Task: estimate the DFT-r2SCAN result for La2HfRh4Sn3 (space group P-4m2).
Answer: density of states within about 0.2 eV of the Fermi level 0.592 states/eV per atom

Q: What does DFT (LDA) give for Sr2FeNbO6 (space group C2/m) (remark: not the ground state)?
A: The density of states within about 0.2 eV of the Fermi level is 0.593 states/eV per atom, the spin polarisation near the Fermi level is -62.80 % and the largest spin moment on one atom is 1.254 μB.

Q: What does DFT-PBEsol give for Sr2YTaO6 (space group P21/c) (at 8 GPa)?
A: The calculated band gap is 3.94 eV.
Experiment gives Sr2YTaO6 (P21/c) at ambient pressure a band gap of 4.7 eV (powder, diffuse reflectance).

Task: estimate the PBEsol+SOC result for KNp2S6 (space group Immm).
Answer: magnetic moment 0.69 μB per atom

Q: What does DFT (LDA) give for PtZn2Ge (space group P63/mmc) (+3% biaxial strain in the (0001) plane)?
A: The density of states within about 0.2 eV of the Fermi level is 0.196 states/eV per atom.

Task: estimate the DFT-r2SCAN result for GaAlO3 (space group Pnma).
Answer: density 5.452 g/cm³, mean distance to the nearest neighbour 1.889 Å, lattice constant a 4.958 Å, lattice constant b 7.327 Å, lattice constant c 4.852 Å and mean distance from the Ga site to its 8 nearest neighbours 2.229 Å

Task: estimate the DFT-PBEsol result for CdRhBr6 (space group R-3).
Answer: density of states within about 0.2 eV of the Fermi level 0.715 states/eV per atom

Q: What does DFT-PBEsol give for Co2NiPt2 (space group R3m)?
A: The formation energy is 0.10 eV per atom.